DFT results

1. hexagonal La2O3 (space group P-3m1), interstitial H next to interstitial O, in its lowest form at each charge: r2SCAN (remark: not checked against measurements) algebraically smallest eigenvalue of P_ij, the elastic dipole tensor, in the -1 charge state with E_F at the valence-band edge (positive if the crystal expands) 12.2 eV, intermediate principal value of the elastic dipole tensor (positive = expansive) for charge state -1, Fermi level at the VBM 15.4 eV, P_1 in the -1 charge state for E_F = E_v (elastic dipole principal values ordered P_1 ≥ P_2 ≥ P_3, positive for dilatation of the crystal) 26.5 eV
2. argutite (GeO₂), pair made of N substituting for O and an O vacancy, charge +1, atom: O with 3 Ge at 1.76 to 1.87 Å, 3.9 Å from the defect: PBEsol ΔSCF on r²SCAN geometries (remark: such values missed their lab check) O 1s binding energy shift with respect to the pristine bulk 0.94 eV
3. a-In-Ga-O (cation ratio In:Ga = 2:1), O atom (bonded to 4 In; 3.26 Å from the defect) (the lower in coupling of 2 such) at interstitial H (charge +1; as a hydroxyl; nearest metals In at 2.4 Å, In at 2.6 Å, In at 2.7 Å, In at 2.7 Å and Ga at 2.9 Å): r2SCAN (remark: such values missed their lab check; a learned potential made the glass) ¹⁷O quadrupolar coupling constant C_Q -2.13 MHz, EFG asymmetry parameter η 0.15
4. AlN (aluminum nitride), As substituting for N, N_defect = 1E+20 cm-3, zero defect charge: PBEsol (partly with r²SCAN force constants) + T-matrix and Boltzmann transport (remark: the same calculation in r2SCAN missed its lab check) in-plane (⊥ c) lattice thermal conductivity at 300 K 120 W/(m·K), phonon thermal conductivity parallel to the c-axis at T = 300 K 119 W/(m·K)
5. AlTi₄N₃ (aluminum titanium nitride) (space group #194), DFT-r2SCAN optimised crystal structure: PBEsol Sharvin conductance per unit area through the (0001) plane 0.127 ×10¹⁵ S/m², Sharvin conductance per unit area through the (10-10) plane 0.130 ×10¹⁵ S/m², Sharvin conductance per unit area through the (11-20) plane 0.130 ×10¹⁵ S/m², Sharvin conductance per unit area through the (10-11) plane 0.130 ×10¹⁵ S/m²
6. InGaZnO₄ in a low-density amorphous state at 5.24 g/cm³, Zn atom (bonded to 4 O; 2.77 Å from the defect) at interstitial H (charge -1; as a hydroxyl; nearest metals In at 2.5 Å, In at 2.7 Å, Zn at 2.8 Å, In at 2.8 Å and In at 3.1 Å): r2SCAN (remark: not checked against measurements; a learned potential made the glass; metals trap two of the electrons, and in HSE06 such forms are almost never as stable as charge +1; includes a lasting rearrangement of the glass; without the cell's charged background, about 0.2 eV higher per unit of positive charge; with the core hole its sign may differ) initial-state ΔBE(Zn 1s) vs. the Zn mean in the defect-free film 0.41 eV, ΔE_B(Zn 1s, initial state) with respect to the same site in the defect-free cell -0.09 eV
7. SiGe (F-43m) with Bi on 3.12% of the Ge sites (7.3×10²⁰ cm⁻³), ordered alloy, periodic array of neutral dopants, at the undoped r2SCAN lattice, no spin-orbit coupling: TASK on r²SCAN geometries (remark: not checked against measurements) L-valley energy relative to the conduction band minimum in the undoped host 0.541 eV, change with doping in the height of the L valley above the conduction band edge 0.060 eV
8. Al vacancy on Al-terminated D513 Cu2Al3(0001), non-reconstructed surface: r2SCAN (remark: this method missed its lab check on pure metals' adatoms; another, rearranged cut of this plane is lower; this ideal face wouldn't be stable in equilibrium) migration activation energy 0.63 eV, E_f + E_m, stoichiometric, 300 °C 2.13 eV
9. gaseous Mo(CO)⁺, sextet, cation of: carbonylmolybdenum: ωB97X-D3(BJ) R_Mo–C 2.191 Å
10. a-SiO₂ (4.1 OH/nm²), reaction O-[C5H15N2Si]* + MoO2Cl2 → O-MoOCl2(O[C5H15N2Si])* at a full inhibitor layer of tris(dimethylamino)(methyl)silane (bound by SiMe(NMe2)3 + H* → SiC5H15N2* + C2H7N; 1.4 per nm²), supercell area 1.45 nm², p_gas = 10 Pa: transition-state theory on HSE06-D3(BJ)//r²SCAN+rVV10 (remark: not checked against measurements; a higher saddle may lie on the way; an unconfirmed saddle; one patch of a glass that a learned potential made; other bonds change too; the product can fall back, so it assumes a further step that takes 1 s; the slab has a lower form; with estimated vibrations) log10(r_net / s⁻¹) per site at 250 °C, competing reactions neglected -6.2, log10(r_net / s⁻¹) per site at 400 °C, competing reactions neglected -8.0, log10(r_net / s⁻¹) per site at 550 °C, competing reactions neglected -9.2
11. a-Ga-Zn-O (cation ratio Ga:Zn = 1:2), Ga atom (bonded to 4 O; 3.17 Å from the defect) at interstitial H (charge +1; as a hydroxyl; nearest metals Ga at 2.4 Å, Zn at 2.4 Å, Zn at 2.4 Å, Zn at 2.7 Å and Zn at 2.9 Å): HSE06 on r²SCAN geometries (remark: such values missed their lab check; a learned potential made the glass; includes a lasting rearrangement of the glass) NQCC C_Q for Ga-71 26.4 MHz
12. zinc-blende GaAs (space group F-43m), interstitial Si, charge +2, no free-carrier scattering, 1e20 defects/cm³: PBEsol (partly with r²SCAN force constants) + T-matrix and Boltzmann transport (remark: the same calculation in r2SCAN missed its lab check on dopants that give free carriers; the defect's scattering is probably a little low; from a small supercell, whose images affect the defect strongly) mean phonon-defect scattering rate τ⁻¹ at 0.5 THz from the force-constant perturbation V_K alone 0.012 ns⁻¹, mean phonon-defect scattering rate τ⁻¹ at 1 THz from the force-constant perturbation V_K alone 0.23 ns⁻¹, mean phonon-defect scattering rate τ⁻¹ at 1.5 THz from the force-constant perturbation V_K alone 4.7 ns⁻¹, mean phonon-defect scattering rate τ⁻¹ at 2 THz from the force-constant perturbation V_K alone 39 ns⁻¹, mean phonon-defect scattering rate τ⁻¹ at 3 THz from the force-constant perturbation V_K alone 73 ns⁻¹, mean phonon-defect scattering rate τ⁻¹ at 4 THz from the force-constant perturbation V_K alone 320 ns⁻¹
13. anatase TiO₂:Te (4 Te_Ti per 8 f.u.), single SQS, zero stress, space group P1, ideal anatase axes with a ≤ b: LDA (remark: not checked against measurements; the anatase cell is partly reconstructed; functionals give different forms of the anatase cell) a 3.593 Å, unit-cell edge length b 3.875 Å, c-axis lattice constant 11.385 Å, V/Z 39.16 Å3, maximum deviation from 90° of the angles between lattice vectors 7.9 deg
14. free-standing (001) slab of polar orthorhombic (Pca21) Hf₀.₅Zr₀.₅O₂ with 6 cation layers, polar axis c, Hf and Zr in alternate planes, 1×2 cell, with 2 × (OH⁻ added on the positive face and H⁺ added on the negative face), doped with 2 N for O and 1 O vacancy per 53 Å² cell, dopants in the middle layers: one-shot HSE06 on r²SCAN+rVV10 orbitals and geometries (remark: not checked against measurements; includes the doped film's leaving its phase) solution energy with NH₃ consumed and H₂O released 2.316 eV per N
15. CoAl intermetallic (space group #221), freestanding 0.8-nm-thick (110)-oriented thin film, 4-atomic-layer slab, ordered H adsorption on the top side at a coverage of 8.9 × 10¹⁴ atoms/cm²: PBEsol Fermi-level DOS normalized per conductor atom 0.686 states/(eV atom)
16. TiSi₂ (titanium silicide) (space group #70), Ni diffusing by the vacancy mechanism, substituting for Ti, as a complex with a vacant Ti site, axes ordered a < b < c: optB86b-vdW on r²SCAN geometries (remark: the same calculation in r2SCAN missed its lab check; an upper bound; may be too low, as another hop didn't converge) E_a for diffusion at constant c_v 3.52 eV
17. bare Ag(111), ordered monolayer of the carboxylic acid C5H10O2 (R-COOH → RCOO* + ½ H2, R = butyl): BEEF-vdW on rev-vdW-DF2 geometries (remark: this kind of calculation missed its lab check) grafting density σ with minimum energy per molecule (σ = 3.97, 4.63 or 5.56) 3.97 molecules/nm²
18. Mo₅Si₃ (molybdenum silicide) (space group #140), antisite Mo on the Si sublattice, site with 4 equivalent positions in the cell and 422 symmetry: r²SCAN + dilute-defect thermodynamics (remark: not checked against measurements) apparent activation energy of defect formation at 300 °C in the perfectly stoichiometric compound 2.14 eV, apparent activation energy of defect formation at 300 °C for a 0.2 at.% Mo excess 1.01 eV, apparent activation energy of defect formation at 300 °C for a 0.2 at.% Si excess 3.84 eV
19. H-terminated Si₀.₅Ge₀.₅(100)-(2×1) (one H per dimer atom), C atom (in C5H13AlO; bonded to 3 H and Al; one of 2 alike) of reacted AlMe2(OiPr) (inserted into a surface Ge-Si bond), surface coverage 0.82 nm⁻²: PBEsol ΔSCF on r²SCAN+rVV10 geometries (remark: not checked against measurements; one random arrangement of the alloy; other products may be lower) C 1s binding energy shift relative to C bonded to 3 H and Al in gas-phase AlMe2(OiPr) -1.61 eV
20. Li₂AuIn intermetallic (space group #216): r2SCAN a 6.4785 Å; vs experimental value: a = 6.466 Å (diffraction)
21. a-Al₂O₃ (7.2 OH/nm²), Cl atom (bonded to Al; accepting an H bond from O; one of 3 alike) of intact adsorbed AlCl3, surface coverage 0.90 nm⁻²: PBEsol ΔSCF on r²SCAN+rVV10 geometries (remark: its lab check passed, but had no case like this; one small patch, and a learned potential made the glass; the surface is metastable, as it has a lower form; a bond of the surface opens) Cl 2p3/2 core-level binding energy (CLBE, from the surface's pre-adsorption vacuum level, aligned to one measured peak) 204.22 eV
22. dissociation of adsorbed CH₃CH₂CH₃ into adsorbed CH₃CHCH₃ and H on the Co/Si-terminated CoSi(100) surface: harmonic transition-state theory on RPBE//rev-vdW-DF2 (remark: the reactant is unbound in this method, so this means little) log10 k_fwd (s⁻¹) at 200 °C 3.0, log10 k_fwd (s⁻¹) at 300 °C 4.5, log10 k_fwd (s⁻¹) at 400 °C 5.6
23. iridium cluster (n = 6) on a bare alpha-phase MoO₃(010) substrate, most favorable adsorption geometry found, cluster unreacted with the surface: PBEsol (remark: the same calculation in r2SCAN+rVV10 missed its lab check) energy gain per atom on clustering of isolated adatoms (positive if clustering is favorable) 0.80 eV, E_(N−1) + E_1 − E_N (adsorbed clusters and isolated adatom) 0.85 eV, per-atom energy with the bulk metal as zero 2.49 eV, cluster binding energy per atom with respect to atoms in vacuum (> 0 if bound) 5.89 eV, energy required to break up into separate 3- and 3-atom clusters on the surface 1.72 eV
24. non-crystalline In–Ga–Zn oxide with [In]:[Ga]:[Zn] = 2:1:2, metal atom (of those within 4 Å) whose 1s level changes most at interstitial H (charge +1): r2SCAN (remark: such values missed their lab check, which had only other elements; a learned potential made the glass; some sites include a lasting rearrangement of the glass) mean magnitude of the ¹¹⁵In quadrupolar coupling constant C_Q over 6 sites where that atom is In 214 MHz, magnitude of the ¹¹⁵In NQCC C_Q, lowest of 6 In-occupied sites 136 MHz, largest absolute ¹¹⁵In quadrupole coupling constant C_Q among 6 sites where the atom is In 338 MHz, spread (1 s.d.) in the absolute value of the nuclear quadrupole coupling constant C_Q of ¹¹⁵In among 6 sites where the atom is indium 82 MHz, mean absolute nuclear quadrupole coupling constant C_Q of indium-115 across the 3 sites with 5 bonded oxygen neighbours 264 MHz, mean absolute nuclear quadrupole coupling constant C_Q of indium-115 across the 3 sites with 6 bonded oxygen neighbours 164 MHz